Calculated properties

Within DFT (r2SCAN), Ce<sub>2</sub>GaSb<sub>4</sub>As (space group I4mm) (biaxial ε<sub>∥</sub> = -2.4%, (001) plane) is found to have a density of states within about 0.2 eV of the Fermi level of 0.974 states/eV per atom, an energy relative to the unstrained cell of 10.35 meV/atom and a mean in-plane stress, positive in tension of -2.734 GPa.
Within rev-vdW-DF2, MoReTe4 (space group P-6m2) is found to have a density of states within about 0.2 eV of the Fermi level of 0.623 states/eV per atom, a spin polarisation near the Fermi level of 13.74 % and a largest spin moment on one atom of 0.337 μB.
Within rev-vdW-DF2, Pt3TeSe5 (space group P3m1) (+0.8% biaxial strain in the (0001) plane) (remark: doubtful) is found to have a density of states within about 0.2 eV of the Fermi level of 0.363 states/eV per atom.
Within PW91, Zr4Al2CN (space group P-3m1) (-4.5% uniaxial strain along [11-20]) is found to have a density of states within about 0.2 eV of the Fermi level of 0.376 states/eV per atom.
Cu3Au-type PtCu<sub>3</sub> (in the PtNi<sub>3</sub> lattice) was studied in SCAN, where its density of states within about 0.2 eV of the Fermi level equals 0.435 states/eV per atom.
Within DFT-PBEsol, W<sub>2</sub>MoSi<sub>6</sub> (space group C2/m) (uniaxial [100] strain of +0.75%) is found to have a density of states within about 0.2 eV of the Fermi level of 0.090 states/eV per atom, an energy relative to the unstrained cell of 1.134 meV/atom and a uniaxial stress, positive in tension of 3.690 GPa.
Within DFT (r2SCAN), face-centered cubic Co is found to have a density of states within about 0.2 eV of the Fermi level of 0.643 states/eV per atom, a mean Fermi velocity of 5.488 10⁵ m/s, a spin polarisation near the Fermi level of -59.78 %, a shear modulus (Hill average) of 106.9 GPa, a Young's modulus (Hill average) of 273.8 GPa and an elastic constant C11 of 281.9 GPa. In experiments on Co (Fm-3m), the Young's modulus is 199.7 GPa (β (fcc), 298 K) and the C11 is 225 GPa (298 K). In experiments on Co (hcp, P63/mmc), the shear modulus is 76.4 GPa.
Within DFT-PBE, NbZr<sub>2</sub>O<sub>6</sub> (space group I4/mmm) is found to have a density of states within about 0.2 eV of the Fermi level of 0.548 states/eV per atom.
ordered W<sub>0.8</sub>Mo<sub>0.2</sub> (space group C2/m) (biaxial ε<sub>∥</sub> = +2.4%, (100) plane) was studied in LAK, where its density of states within about 0.2 eV of the Fermi level equals 0.386 states/eV per atom.
Within revPBE, an atomically thin sheet of Pt<sub>3</sub>Te<sub>2</sub> (strained +1% along both in-plane axes) (remark: doubtful) is found to have a density of states within about 0.2 eV of the Fermi level of 0.350 states/eV per atom.
WMoIrPt (space group Pmm2) (uniaxial [001] strain of +1%) was studied in LDA (VWN), where its density of states within about 0.2 eV of the Fermi level equals 0.516 states/eV per atom and its mean Fermi velocity equals 5.332 10⁵ m/s.
MoAs<sub>2</sub> (space group C2/m) ([001], [010] shear strain component = +1.8%) was studied in revTPSS, where its density of states within about 0.2 eV of the Fermi level equals 0.348 states/eV per atom.